Simulation summary

Compound; Space group; Case; Functional; Remark; Highest Γ-point phonon frequency [cm-1]; expt.
Pb3HfTi2O9; No. 65; -; MACE-MPA-0 (machine-learned potential); without LO-TO splitting; 797; -
CdI2-type HfSe2; -; -1% biaxial strain in the (0001) plane; LDA; without LO-TO splitting; 225; -
LuYSc2O6; No. 123; -; SevenNet-0 (machine-learned potential); without LO-TO splitting; 804; -
B1 AlN; -; -; PBEsol; without LO-TO splitting; 461; AlN (F-43m): highest zone-centre phonon 646 cm⁻¹ (film, infrared spectroscopic ellipsometry)
TiMoN2; No. 166; -; PET-OMAD-S (machine-learned potential); without LO-TO splitting; 585; -
antifluorite Rb2Se; Fm-3m; -; PBEsol; without LO-TO splitting; 100; -
WSSe; No. 187; -1% biaxial strain in the (0001) plane; PBE+D3(BJ); without LO-TO splitting; 429; WSSe (Janus 2H-type monolayer, P3m1): highest zone-centre phonon 423 cm⁻¹ (monolayer, 10 K, Raman)
LaSi2NbO8; No. 119; -; PBE; without LO-TO splitting; 1006; -
ScGaO3; No. 155; +2.4% biaxial strain in the (0001) plane; PBE; without LO-TO splitting; 596; -
In2TeSe; R3m; -; PET-OMat-S+D3(BJ) (machine-learned potential); without LO-TO splitting; 207; -
WMoCSi; P3m1; -; PBEsol; without LO-TO splitting; 616; -
SrPbGe2O6; P4/mmm; -; PBEsol; without LO-TO splitting; 677; -
GeSiO4; No. 65; on the lattice of TiSiO4; PBEsol; without LO-TO splitting; 806; -
YScAlN3; No. 156; -; PET-OMat-S+D3(BJ) (machine-learned potential); without LO-TO splitting; 668; -
GaSBr; -; nanosheet; vdW-DF-cx; without LO-TO splitting; 352; -
ZrGe2O6; C222; -; rigid-ion Morse (force field); without LO-TO splitting; 1058; -
anatase TiO2; No. 141; -; MACE-MPA-0 (machine-learned potential); without LO-TO splitting; 550; highest zone-centre phonon 639 cm⁻¹ (anatase, powder, Raman)
YSc2InN4; No. 119; -0.75% biaxial strain in the (001) plane; r²SCAN; without LO-TO splitting; 517; -
cubic VC; -; +0.8% biaxial strain in the (001) plane; PET-MAD-S 1.6 (machine-learned potential); without LO-TO splitting; 510; -
Bi2Sb2Se3Te3; No. 8; -; PBE+D3(BJ); without LO-TO splitting; 173; -
Mo2O3S3; No. 35; -; PET-OMat-S+D3(BJ) (machine-learned potential); "doubtful: it relaxed to a cell whose proportions differ from the given one's by over 8%; without LO-TO splitting"; 903; -
NbP; No. 187; -1.5% biaxial strain in the (10-10) plane; PBEsol; without LO-TO splitting; 385; unstrained NbP (I41md): highest zone-centre phonon 391 cm⁻¹ (single crystal, Raman at room temperature)
TaMo; Pm-3m; +1.5% biaxial strain in the (111) plane; SevenNet-l3i5 (machine-learned potential); without LO-TO splitting; 165; -
ScNbSe3; No. 148; -; PET-OMAD-S (machine-learned potential); without LO-TO splitting; 297; -